Calculated properties

Within GGA-PBEsol, GaBAs₂ (#156) ((0001) biaxial strain, ε = +1.2%) (remark: without LO-TO splitting) is found to have a highest optical phonon frequency at Γ of 621 cm⁻¹.

Within PET-OMAD-S (machine-learned potential), ordered In₀.₆Ga₀.₄As₀.₂Sb₀.₈ (#160) (-2.25% axial strain along [0001] at fixed cross-section) (remark: without LO-TO splitting) is found to have a highest optical phonon frequency at Γ of 247 cm⁻¹.

Within r²SCAN, GaCuYMg (#216) (remark: without LO-TO splitting) is found to have a highest optical phonon frequency at Γ of 230 cm⁻¹.

SrCa2NSb (P4/mmm) was studied in PET-OMAD-S+D3(BJ) (machine-learned potential) (remark: without LO-TO splitting), where its highest optical phonon frequency at Γ equals 339 cm⁻¹.

Within r²SCAN, Ta5Fe (P4/mmm) (+1.2% biaxial strain in the (100) plane) (remark: without LO-TO splitting) is found to have a highest optical phonon frequency at Γ of 225 cm⁻¹.

Within HSE, OsLaNaH₆ (#216) (remark: without LO-TO splitting) is found to have a highest optical phonon frequency at Γ of 1956 cm⁻¹.

SnZnCuNaSe₄ (#82) was studied in SOGGA (remark: without LO-TO splitting), where its highest optical phonon frequency at Γ equals 230 cm⁻¹.

Within r²SCAN+D3(BJ)-ATM, ordered ZnIn₀.₅Ga₁.₅O₄ (#166) (remark: without LO-TO splitting) is found to have a highest optical phonon frequency at Γ of 680 cm⁻¹.

Within HSE, Mo₂C (#162) (remark: without LO-TO splitting) is found to have a highest optical phonon frequency at Γ of 696 cm⁻¹.

epsilon-TaN (#189) was studied in optB88-vdW (remark: without LO-TO splitting), where its highest optical phonon frequency at Γ equals 680 cm⁻¹.

Ba₄SiP (#123) was studied in GGA-PBEsol (remark: without LO-TO splitting), where its highest optical phonon frequency at Γ equals 216 cm⁻¹.

Within r²SCAN, Ga₅InP₆ (#156) (remark: without LO-TO splitting) is found to have a highest optical phonon frequency at Γ of 390 cm⁻¹.

Within r²SCAN+D3(BJ), ordered Al₀.₅In₀.₅N (#115) (uniaxially strained by +1% along [100]) (remark: without LO-TO splitting) is found to have a highest optical phonon frequency at Γ of 648 cm⁻¹.

GeSn₂Te₃ (#164) was studied in GGA-PBEsol (remark: without LO-TO splitting), where its highest optical phonon frequency at Γ equals 147 cm⁻¹.

Ga₂GeTe (#122) ((001) biaxial strain, ε = +1%) was studied in r²SCAN (remark: without LO-TO splitting), where its highest optical phonon frequency at Γ equals 287 cm⁻¹.

Cu3AgIn (Cm) (at 20 GPa) was studied in GGA-PBEsol (remark: without LO-TO splitting), where its highest optical phonon frequency at Γ equals 256 cm⁻¹.

Within HSE, InAl₂P₃ (#182) ((101̄0) biaxial strain, ε = -2.4%) (remark: without LO-TO splitting) is found to have a highest optical phonon frequency at Γ of 393 cm⁻¹.

Within PET-OMAD-S (machine-learned potential), InSc₂N₃ (#47) (remark: without LO-TO splitting) is found to have a highest optical phonon frequency at Γ of 611 cm⁻¹.

PbLaO₂Br (#107) was studied in GGA-PBEsol (remark: without LO-TO splitting), where its highest optical phonon frequency at Γ equals 421 cm⁻¹.

Within GGA-PBEsol, Ti₂GeC (#160) (remark: without LO-TO splitting) is found to have a highest optical phonon frequency at Γ of 651 cm⁻¹.

AuAsSe (#8) (lattice parameters set to AuAsTe values) was studied in r²SCAN+D3(BJ) (remark: without LO-TO splitting), where its highest optical phonon frequency at Γ equals 257 cm⁻¹.

pseudocubic Si₃P₄ (#215) was studied in GGA-PBEsol (remark: without LO-TO splitting), where its highest optical phonon frequency at Γ equals 507 cm⁻¹. In the lab, Si3P4 (P-43m) shows a highest zone-centre phonon of 494 cm⁻¹ (nanostructure, infrared absorption).

ZnPd₆Ta (#123) was studied in MACE-MPA-0 (machine-learned potential) (remark: without LO-TO splitting), where its highest optical phonon frequency at Γ equals 206 cm⁻¹.

Within PET-MAD-S 1.6 (machine-learned potential), AgAu5Cd2 (I4/mmm) (remark: without LO-TO splitting) is found to have a highest optical phonon frequency at Γ of 148 cm⁻¹.